| Crystal | Symmetry | Functional | Average volume per atom [Å³ per atom] | measured |
|---|---|---|---|---|
| RbMnAs | P4/nmm, no. 129 | r2SCAN+rVV10 | 26.1 | volume 26.02 Å³/atom (diffraction) |
| SmFeN2 | P4/mmm | r2SCAN meta-GGA | 12.3 | - |
| RbTaF6 | Fm-3m | r2SCAN meta-GGA | 26.3 | - |
| La4Cr3Ru3O18 | P-3, no. 147 | r2SCAN meta-GGA | 12.2 | - |
| Ag2HgTiF6 | P-31m, no. 162 | r2SCAN+U | 14.2 | - |
| K2LiAlP2 | P-4m2 | r2SCANh | 22.2 | - |
| Co7Mn2Se8 | I-4m2, no. 119 | r2SCAN meta-GGA | 20.6 | - |
| LaPd2Al2 | I4/mmm | r2SCAN meta-GGA | 19.9 | - |
| RaCaMo2O8 | P-3m1 | HSE06 hybrid DFT | 19.6 | - |
| Ho2NiMnO6 | P21/c, no. 14 | r2SCAN+U | 10.7 | - |
| Rb17Gd5O16 | P21/m, no. 11 | r2SCAN meta-GGA | 24.6 | - |
| BaMnCoP2 | P4/mmm, no. 123 | r2SCAN meta-GGA | 19.5 | - |
| Cs3KAu4 | Pm-3m, no. 221 | DFT (PBE) | 48.7 | - |
| MgV2O6 | I4/mmm | DFT (PBEsol) | 27.6 | MgV2O6 (C2/m): volume 11.28 Å³/atom (diffraction) |
| LiBaP7 | P-1, no. 2 | r2SCAN meta-GGA | 28.1 | - |
| CsNaMn2As2 | P4/nmm, no. 129 | r2SCAN+rVV10 | 24.2 | - |
| Be3B14 | R3m, no. 160 | r2SCAN meta-GGA | 7.1 | - |
| Sr(IO3)2 | P3 | HSE06+D3 | 16.2 | Sr(IO3)2 (P-1): volume 16.06 Å³/atom (296 K, diffraction) |
| NiCrF6 | R-3 | r2SCAN+U+rVV10 | 11.2 | - |
| A-type holmium oxide | - | r2SCAN meta-GGA | 13.2 | Ho2O3 (Ia-3): volume 14.80 Å³/atom (diffraction) |
| LaScS3 | Pnma, no. 62 | r2SCAN+rVV10 | 22.6 | - |
| Bi3RuI2 | C2/m, no. 12 | r2SCAN+rVV10 | 32.3 | - |
| Ba2Co2Al2F3 | P4/nmm, no. 129 | r2SCAN meta-GGA | 18.4 | - |
| SrCuScSe3 | Cmcm, no. 63 | HSEsol | 22.0 | - |